DFT results

* SnScSe3 in P-31m, No. 162: r²SCAN+rVV10 B_0 29 GPa
* titanite-type CaGe2O5 in C2/c, No. 15: r²SCAN+rVV10 calculated VBM–CBM gap 3.5 eV
* Co2B in I4/mcm, (312) surface: r²SCAN workfunction 4.8 eV
* β-NaFeO2-type zinc germanium nitride: r²SCAN+rVV10 V/N 11 Å3/atom; vs experiment: volume = 11.40 Å³/atom (diffraction)
* Be2W5Si in I4/mcm, No. 140: r²SCAN elastic shear modulus 181 GPa, elastic modulus (E) 448 GPa
* AuLiGe2Cl6 in R-3, No. 148: DD-r²SCANH with spin-orbit coupling minimum direct energy gap less the fundamental gap with the dielectric-dependent hybrid DD-r²SCANH 0.10 eV
* K5ReC6N6 in C2/m, No. 12: r²SCAN high-frequency dielectric constant ε_∞ (r2SCAN) 3.14
* VTaSi4 in P6_422, No. 181: r²SCAN V/N 14 Å3/atom
* germanium ditelluride (GeTe2) in P2_1/c, No. 14, temperature: 300: Boltzmann equation in PET-MAD, on a structure that the potential relaxed and DFT didn't orientationally averaged κ_ph at T = 300 K from the BTE with MLIP force constants 0.46 W m⁻¹ K⁻¹, κ_ph at 300 K along the most thermally conductive direction, from the BTE using a machine learning potential (MLP) 0.64 W m⁻¹ K⁻¹, phonon thermal conductivity κ_ph in the direction where it is lowest, from the Boltzmann equation with an ML potential at 300 K 0.32 W m⁻¹ K⁻¹, anisotropy factor κ_lat(max)/κ_lat(min) at T = 300 K from the BTE with MLIP force constants 1.98, direction-averaged LTC in the isotopically pure limit at 300 K (MLP-based phonon BTE) 0.47 W m⁻¹ K⁻¹, mean relative phonon linewidth at 300 K (BTE, machine-learning potential) 1.77 %
* Al3YO6 in C2/m, No. 12: r²SCAN elastic shear modulus 104 GPa, elastic modulus (E) 257 GPa
* ThZn3Ag2Te2O12(100) slab in I4_1/acd, No. 142: r²SCAN (remark: may be polar) E_surf 1.1 J/m^2
* Ni4Co3LiSi14 in R3, No. 146: GGA-PBEsol minimum eigenvalue of the electron-phonon resistivity tensor ρ_e-ph at 300 K 8.04 μΩ-cm, ratio of the largest to the smallest principal resistivity 1.07, phonon-limited electrical resistivity at 77 K from the Ziman formula 0.73 μΩ-cm, temperature coefficient of the phonon-limited resistivity at 300 K 0.420 % per K, Drude transport lifetime τ_tr at T = 300 K 29.7 fs, PBEsol plasma energy 4.48 eV
* V2BaSi4O12 in C2/m, No. 12, temperature: 300: r²SCAN+U four-phonon contribution to the total scattering rate of heat-carrying phonons at 300 K (BTE, r2SCAN+U) 6.2 %, phonon mean free path at 50% cumulative lattice thermal conductivity at 300 K (BTE, r2SCAN+U) 6.4 nm
* Pd4Mg4Li2GeSb3 in Cmm2, No. 35: r²SCAN+rVV10 enthalpy of formation -0.6 eV atom⁻¹
* 2H delafossite cuprous aluminate: r²SCAN orientationally averaged coefficient of linear thermal expansion α_L at 300 K from fully quasiharmonic r²SCAN calculations 6.5 10⁻⁶/K, fraction of the positive contribution to thermal expansion canceled by modes with negative Grüneisen parameters at 300 K (r2SCAN) 2 %, minimum eigenvalue of the thermal expansion tensor at T = 300 K calculated with r2SCAN 2.1 10⁻⁶/K, highest linear thermal expansivity over all directions at 300 K from r2SCAN 8.4 10⁻⁶/K; vs experiment: CuAlO2 (delafossite, R-3m): linear thermal expansion coefficient = 4.1 10⁻⁶/K (along c, 298 to 1273 K)
* Ga2AuLiTe4 in I-42m, No. 121, temperature: 600, bands: hse06, carriers: electrons, doping: 19: phonons at Γ and the response to a field (r²SCAN+rVV10) AMSET input static dielectric constant ε_0 12.9, effective polar-optical-phonon (POP) energy 17 meV
* RhSCl in P-3m1: HSE calculated lowest direct bandgap 2.46 eV
* MnGe2O6 in P4_2/mnm, No. 136, temperature: 300: r²SCAN (remark: without scattering by spins) highest principal lattice thermal conductivity (LTC) at 300 K from an r2SCAN phonon BTE calculation 43.94 W m⁻¹ K⁻¹, average LTC at 300 K excluding isotope scattering, from r2SCAN Boltzmann transport calculations 37.23 W m⁻¹ K⁻¹, κ_lat along the a axis at 300 K from the phonon Boltzmann equation in r2SCAN 31.55 W m⁻¹ K⁻¹, lattice thermal conductivity along the b axis at 300 K (BTE, r2SCAN) 31.55 W m⁻¹ K⁻¹, c-axis κ_lat at 300 K from first-principles Boltzmann transport (r²SCAN) 43.94 W m⁻¹ K⁻¹
* GaSbS4 in I-4, No. 82: r²SCAN+rVV10 V/N 25 Å3/atom
* SrHfO3 in R-3c: DD-r²SCANH with spin-orbit coupling minimum direct energy gap less the fundamental gap with the dielectric-dependent hybrid DD-r²SCANH 0.00 eV
* Cu5Cs3O4 in C2/m, No. 12: r²SCAN+U volumetric mass density 4.34 g/cm^3
* Tc3ThC(310) slab in Pm-3m, No. 221: r²SCAN+rVV10 workfunction 3.5 eV
* FeMn3 in Pmmm, No. 47: r²SCAN volumetric mass density 6.92 g/cm^3, formation energy with respect to competing phases 40 meV/atom, cohesive energy per atom 3.55 eV atom⁻¹, Fermi-level density of states 0.66 per eV per atom
* cesium lead trifluoride (CsPbF3) in Amm2, No. 38, (010) surface: r²SCAN+rVV10 VBM depth below vacuum 5.6 eV